Within LDA, PbClI (space group Pnma) is found to have a computed Eg^dir of 2.616 eV. Within r2SCAN, Ca2TiGeO6 (space group I4/m) is found to have a computed Eg^dir of 3.419 eV. C2H6Cl5TaTe (space group Cmc21) (+5.4% shear strain between [010] and [001]) was studied in revPBE0, where its computed Eg^dir equals 3.566 eV. Within HSE06, a 2D sheet of ordered Hf0.75Ti0.25S2 (-3% equibiaxial in-plane strain) is found to have a computed Eg^dir of 1.240 eV, a total energy per atom referenced to zero strain of 22.96 meV/atom and an average in-plane stress (tensile positive) of -3.501 N/m. Within HSE06, InAlWO6 (space group P-31c) (-1.2% biaxial strain in the (11-20) plane) is found to have a computed Eg^dir of 4.286 eV. As measured, Zr0.5Ti0.5O2 (alloy, Pbcn) has a band gap of 3.65 eV (diffuse reflectance at room temperature). Within DD-PBE0, ordered Zr0.5Ti0.5O2 (space group I-4m2) is found to have a computed Eg^dir of 4.160 eV. Measurements on ZnI2 (I41/acd) find a band gap of 4.75 eV. ZnI2 (space group R-3m) was studied in GW (G0W0@r2SCAN), where its computed Eg^dir equals 3.476 eV. Within HSE12, La2Si2O7 (space group C2/m) (on the lattice of Gd2Si2O7) is found to have a computed Eg^dir of 7.159 eV.